First-principles data

r²SCAN run on CaAg3Sb2 (space group Immm) finished: average imaginary part of the interband relative permittivity (800–2500 nm) = 13
r²SCAN run on Y3La2 (space group R-3m, #166) finished: elastic constant C11 = 68.7 GPa, elastic constant C12 = 17.5 GPa, elastic constant C13 = 10.7 GPa, elastic constant C33 = 68.8 GPa, elastic constant C44 = 21.5 GPa, elastic constant C14 = -11.8 GPa
r²SCAN run on NiRuRhPt (space group I-4m2) finished: mean Ni Bader volume = 10.1 Å³, mean Ru Bader volume = 13.5 Å³, mean Rh Bader volume = 13.7 Å³, mean Pt Bader volume = 15.8 Å³
r2SCAN+rVV10 run on C6H7ClO3 (space group Pnma) finished: volume = 10 Å³ per atom; vs observed: volume = 10.50 Å³/atom (213 K, diffraction)
r2SCAN+rVV10 run on ZrCeBa3S6 (space group R-3c, #167) finished: mean Ba Bader volume = 26.5 Å³, mean Ce Bader volume = 22.2 Å³, mean Zr Bader volume = 13.0 Å³, mean S Bader volume = 30.5 Å³
r2SCAN+rVV10 run on C14H14CdN2O5S2 (space group C2/c) finished: Pugh's ratio B/G = 2.67, longitudinal wave speed c_L = 3.84 km s⁻¹, transverse wave speed c_T = 1.92 km s⁻¹, average speed of sound = 2.15 km s⁻¹, T_D = 294 K, κ_min = 0.90 W/m-K
r²SCAN run on Al4Ra (space group I4/mmm, #139) finished: volume = 25 Å³ per atom
r²SCAN run on Al2Tl2Sb2O7 (space group P-3m1, #164) finished: VB1–VB2 splitting = 0.00 eV
r²SCAN run on AlFe6Sc12 (space group Im-3, #204) finished: mean Sc Bader volume = 14.6 Å³, mean Fe Bader volume = 25.9 Å³, mean Al Bader volume = 42.6 Å³
r²SCAN run on Mo3Sc2O12 (space group Pbcn, #60) finished: Pugh's ratio B/G = 1.39, longitudinal wave speed c_L = 4.59 km s⁻¹, transverse wave speed c_T = 2.78 km s⁻¹, average speed of sound = 3.07 km s⁻¹, T_D = 348 K, κ_min = 0.82 W/m-K
r2SCAN+U run on Mn2CaSi4O12 (space group P1, #1) finished: shortest Si–O bond length = 1.57 Å, shortest Mn–O bond length = 1.90 Å, shortest Ca–O bond length = 2.28 Å
r2SCAN+rVV10 run on PbBaNa2Br6 (space group R3, #146) finished: mean Bader charge on sodium atoms = 0.87 e, mean Bader charge on barium atoms = 1.58 e, mean Bader charge on lead atoms = 1.23 e, mean Bader charge on bromine atoms = -0.76 e